Crystal; Space group; System; Functional; Remark; Result; observed
PrRuSn intermetallic; Pnma, No. 62; -; r2SCAN meta-GGA; -; "density 8.71 g/cm³; energy above the convex hull of competing phases 54 meV atom⁻¹; density of states at the Fermi level 0.58 per eV per atom"; -
GaPO4; C2221; -; HSE06 hybrid DFT; -; "theoretical smallest direct gap 6.59 eV; theoretical band gap including spin-orbit coupling 6.59 eV"; GaPO4 (P3121): band gap 7.1 eV
K2Au7Cd12; P-6; -; r2SCAN meta-GGA; -; E_f -0.24 eV atom⁻¹; -
SrV4O10; P-1; -; r2SCAN meta-GGA; the magnetic order is undecided; "max. atomic moment 0.56 μ_B; magnetization 0.12 T; energy change from FM to the most stable non-FM ordering 0.0 meV per magnetic atom"; -
Sc3Te2Se2; C2/m, No. 12; -; the Boltzmann equation for a metal (r2SCAN, scaled by Ziman's formula, with PBEsol's spin-orbit correction); -; r2SCAN Ziman electron-phonon resistivity at 77 K, SOC-corrected where applicable 6.02 micro-ohm cm; -
InNbS2; P-6m2; -; r2SCAN meta-GGA; -; net magnetization 0.00 μ_B/atom; -
Hf2ZrGeO8; I-42m, No. 121; -; PBE0; -; theoretical energy band gap 6.81 eV; -
TaNb12Al3 intermetallic; Pmmm, No. 47; (101) surface; r2SCAN meta-GGA; -; surface energy γ 2.25 J m-2; -
cubic dimagnesium germanide; -; -; HSE06 hybrid DFT; -; highest principal lattice thermal conductivity at room temperature from the Peierls–Boltzmann equation with the HSE06 hybrid functional 9.49 W/(m·K); -
Tl2Mn3S6 (thallium manganese sulfide); C2/m, No. 12; -; r2SCAN meta-GGA; -; "max. atomic moment 3.62 μ_B; magnetization 0.53 T; abs((N_↑ − N_↓)/(N_↑ + N_↓)) at EF 100 %; energy change from FM to the most stable non-FM ordering 25 meV per magnetic atom"; -
As5Se8; F-43m, No. 216; -; r2SCAN+rVV10, with independent particles; -; "imaginary refractive index k of the film at 193 nm 2.07; Re(ñ) of the film at 193 nm 0.91"; -
Ag2RuF6 (silver ruthenium fluoride); C2/m, No. 12; -; r2SCAN meta-GGA; the magnetic order is undecided; net magnetization 0.00 μ_B/atom; -
InSiSe3; P-31m, No. 162; -; vdW-DF-cx; -; net magnetization 0.00 μ_B/atom; -
Mn2Pd5Au5 intermetallic; C2/m, No. 12; -; phonons alone in PBEsol, with the spins held in order, at 300 K; -; "electron MFP for e-ph scattering ℓe-ph(300 K) 47.7 nm; ρph(300 K) 3.57 micro-ohm cm"; -
CuCdAlTe3 (copper cadmium aluminum telluride); Cm, No. 8; -; HSEsol; -; theoretical energy band gap 1.50 eV; -
Mg2HgF6 (magnesium mercury fluoride); P-31m, No. 162; -; DD-RSH-CAM with spin-orbit coupling; -; theoretical energy band gap 8.69 eV; -